PdPtNi6 (Pmm2) by revPBE → magnetization M 0.59 μB/atom
Ge3Hf3N8 (P-6, hexagonal) by HSE06@PBE → calculated minimum vertical band gap 2.909 eV
CoFeB (Ima2, orthorhombic), ε_biax = -2% in the (001) plane by DFT-PBE → a-axis length 4.128 Å, cell parameter along the b axis 4.950 Å, length of lattice vector c 5.127 Å, ρ_calc 7.963 g/cm^3, avg. NN distance r_NN 2.117 Å, min. Fe–1NN distance 2.142 Å
Zr3Ti2N5 (C2/m) by DFT-r2SCAN → formation enthalpy -1.94 eV per atom
manganese monotelluride (P6_3/mmc, hexagonal), under an applied pressure of 2 GPa by PET-OMat-S (machine-learned potential) → cell volume per atom 22.3 Å³ per atom; vs expt.: MnTe (Fm-3m) at ambient pressure: volume = 26.73 Å³/atom (diffraction)
AgAl (P63/mmc), on the lattice of CoAl by WC → mean density of states in a window of roughly ±0.2 eV centred on E_F 0.259 states/eV per atom
CrRhCaO4 (P2_12_12_1, orthorhombic) by PBE+U → formation enthalpy -1.96 eV per atom
WHfS2Te2 (P3m1), on the lattice of WMoS2Te2 by rVV10 → avg. NN distance r_NN 2.604 Å, average distance from the Hf site to its 6 nearest neighbors 2.725 Å
Ni2IrTiSi8 (Cmmm, orthorhombic) by DFT-PBEsol → mean density of states in a window of roughly ±0.4 eV centred on E_F 0.332 states/eV per atom
GaAlN2 (Pmn21), at 2 GPa by SevenNet-l3i5+D3(BJ) (machine-learned potential) → cell volume per atom 10.8 Å³ per atom
Sn2CoLi6 (P-62m, hexagonal) by PET-OMat-S (machine-learned potential) → incompressibility 32 GPa
VMn2Rh3Ge3 (Ima2) by DFT-PBE → largest local spin magnetic moment μ_spin 3.580 Bohr magnetons
NbTaLu2O8 (P2, monoclinic) by DFT-PBEsol → formation enthalpy -3.28 eV per atom
hafnium(IV) silicate (F-43m, cubic) by DFT-PBE → formation enthalpy -3.15 eV per atom; vs expt.: HfSiO4 (I41/amd): formation enthalpy = -2050 kJ/mol (powder, 298 K, drop solution calorimetry)
MoWHf2N4 (C2/m, monoclinic) by PET-OMat-S (machine-learned potential) (remark: without LO-TO splitting) → highest-frequency Γ mode without LO–TO splitting 544 cm-1
ZrWO5 (I4mm) by DFT (LDA) → formation enthalpy -2.86 eV per atom
ordered ZrS0.5Se1.5, sheet by DFT-PBE → ionization potential 6.42 eV
spinel lithium zinc niobate by GLLB-SC → effective mass of electrons 0.89 mₑ
In2GaAlO6 (Cm), +0.5% biaxial strain in the (100) plane by PBE+D3(BJ) → calculated energy gap 1.56 eV
palladium monoselenide (P4_2/m, tetragonal), ε_biax = +1.5% in the (001) plane by DFT-PBE (remark: doubtful) → mean density of states in a window of roughly ±0.4 eV centred on E_F 0.260 states/eV per atom
lithium titanosilicate (P4/nmm, tetragonal) by rigid-ion Morse (force field) (remark: doubtful: it relaxed to a cell whose proportions differ from the given one's by over 8%) → cell volume per atom 9.7 Å³ per atom
TiNb3O8 (Cmmm, orthorhombic), -3% axial strain in the [010] direction by DFT (LDA) → mean density of states in a window of roughly ±0.4 eV centred on E_F 0.582 states/eV per atom
ordered MoS0.5Se1.5, sheet, uniaxial strain ε_xx = +3%, x ∥ shortest lattice vector by DFT-PBEsol → energy difference ΔE with respect to the unstrained lattice 8.781 meV atom⁻¹, 2D uniaxial stress σ (positive in tension) 3.102 N/m
AlGaSc2O6 (Cm, monoclinic) by DFT-PBE → effective mass of electrons 0.46 mₑ
Cd2SSe (R3m), +3% biaxial strain in the (0001) plane, other dimensions held by PET-OMAD-S (machine-learned potential) → energy difference ΔE with respect to the unstrained lattice 17.51 meV atom⁻¹, average of the two in-plane principal stresses (tension taken as positive) 3.334 GPa
strontium titanium trioxide (P4/mbm, tetragonal), ε_biax = +0.8% in the (110) plane by DFT-PBEsol → lattice strain perpendicular to the (110) planes -0.462 %
CrWB8 (C2/m, monoclinic), ε_biax = +0.8% in the (010) plane by DFT-PBEsol → a-axis length 7.500 Å, cell parameter along the b axis 2.893 Å, length of lattice vector c 7.466 Å, ρ_calc 6.681 g/cm^3, avg. NN distance r_NN 1.845 Å, min. B–1NN distance 1.755 Å
ordered W0.5Mo0.5Se2 (P-6m2, hexagonal), ε_biax = +1% in the (0001) plane by GFN1-xTB (tight binding) (remark: doubtful: it relaxed to a cell whose proportions differ from the given one's by over 8%) → energy difference ΔE with respect to the unstrained lattice 2.107 meV atom⁻¹, average of the two in-plane principal stresses (tension taken as positive) 1.739 GPa
ordered W0.5Mo0.5Co3 (P-6m2, hexagonal) by PET-OMat-S (machine-learned potential) → incompressibility 242 GPa
C3Si5 (R3m, rhombohedral) by DFT-PBE → formation enthalpy 0.16 eV per atom
Na3Cl2I (P-3m1), +1.6% biaxial strain in the (0001) plane by MS2 → calculated energy gap 3.68 eV
scandium orthoaluminate (R32, rhombohedral), ε_biax = +0.75% in the (10-10) plane by DFT-HSE06 (remark: doubtful: the step to a band edge, which was taken from another method's bands, may not hold here) → calculated energy gap 6.32 eV